Task: estimate the PBEsol result for orthorhombic Mn4VPtC2 [Immm].
Answer: density of states N(E) averaged over approximately EF ± 0.2 eV 1.002 states/eV per atom

Task: estimate the LDA result for trigonal Nb3CrAl2B2 [P3m1].
Answer: density of states N(E) averaged over approximately EF ± 0.2 eV 0.442 states/eV per atom

Task: estimate the r2SCAN result for tetragonal SrSc4Ga5 [P4/mmm].
Answer: density 5.008 g/cm³, ⟨dNN⟩ 2.941 angstrom, unit-cell edge length a 3.462 angstrom, lattice parameter c 17.04 angstrom and ⟨d⟩ from the Sr site to its 12 NNs 3.355 angstrom

Q: What does PBEsol give for HfTa2VO8 [C222] (at 9 GPa)?
A: The net magnetization is 0.21 μ_B/atom.

Task: estimate the r2SCAN result for rhombohedral Al4N3P [R3m] (on the lattice of Ga4N3P).
Answer: R at 589 nm 16.93 %, refractive index at a wavelength of 589 nm 2.391, k (589 nm) 0.119, refractive index at a wavelength of 193 nm 2.728 and k (193 nm) 1.823

Q: What does PET-MAD-S 1.6 (machine-learned potential) give for tetragonal RbCl2 [I4/mmm]?
A: The volume is 35.3 Å³/atom.

Task: estimate the WC result for trigonal Ta2VSiC4 [P3m1] (on the lattice of Ta2NbSiC4).
Answer: density of states N(E) averaged over approximately EF ± 0.2 eV 0.582 states/eV per atom

Q: What does PBEsol give for monoclinic Ag2HfS2Se [C2/m] (+2% uniaxial strain along [010])?
A: The calculated band gap is 0.95 eV.

Q: What does PET-OMat-S (machine-learned potential) give for orthorhombic AgAlS2 (silver aluminum sulfide) [Aem2]?
A: The volume is 21.9 Å³/atom.
In experiments on AgAlS2 (P3m1), the volume is 18.14 Å³/atom (diffraction).

Q: What does HSE06 give for orthorhombic CSe2 (carbon diselenide) [Cmce] (at 1.5 GPa)?
A: The calculated direct band gap is 2.390 eV.

Q: What does r2SCAN give for 2H-WSe2 [P63/mmc]?
A: The calculated direct band gap is 1.593 eV.
In experiments on WSe2 (P63/mmc), the smallest direct gap is 1.78 eV (2H, single crystal, 117 K, A exciton series limit, n = 2 to 5, thickness above 200 nm, exciton absorption series).

Task: estimate the LDA result for cubic UNi4In [F-43m].
Answer: density of states N(E) averaged over approximately EF ± 0.2 eV 1.539 states/eV per atom and maximum site-projected spin moment 0.000 Bohr magnetons